| Crystal | Space group | System | Theory | Remark | Result | measured |
|---|---|---|---|---|---|---|
| Hf3ZrN4 | Pm-3m | - | r²SCAN | - | density of states within about 0.2 eV of the Fermi level 0.311 states/eV per atom | - |
| 1T-hafnium diselenide | P-3m1 | (0001) plane strained biaxially by -0.8% | GLLB-SC | - | calculated band gap 0.76 eV | unstrained HfSe2 (1T octahedral layered, P-3m1): band gap 1.13 eV |
| trigonal Fe3Ir6GeSi2 | P-3m1 | - | MACE-MPA-0 (machine-learned potential) | - | volume 13.8 Å³/atom | - |
| cubic KLaHfNbO6 | F-43m | - | GGA-PBEsol | - | calculated band gap 0.00 eV | - |
| trigonal Y3C2Br | P-3m1 | under biaxial strain of +1.5% in the (0001) plane, other dimensions fixed | DFT-LDA | - | lowest optical phonon at the zone centre (negative if imaginary) -120.6 cm⁻¹ | - |
| cubic Cs2CuAlCl6 | Fm-3m | with the lattice vectors of Cs2CuAlBr6 | GGA-PBE | - | mean electron effective mass 0.32 m_e | - |
| β-gallium(III) selenide | Cc | (001) plane strained biaxially by -2.25% | PET-MAD-S 1.6 (machine-learned potential) | - | volume 24.3 Å³/atom | unstrained Ga2Se3 (Cc): volume 24.56 Å³/atom (diffraction) |
| WSeTe | - | 2D slab, -1% in-plane biaxial strain | GGA-PBE | without LO-TO splitting | highest zone-center phonon frequency 276 cm-1 | - |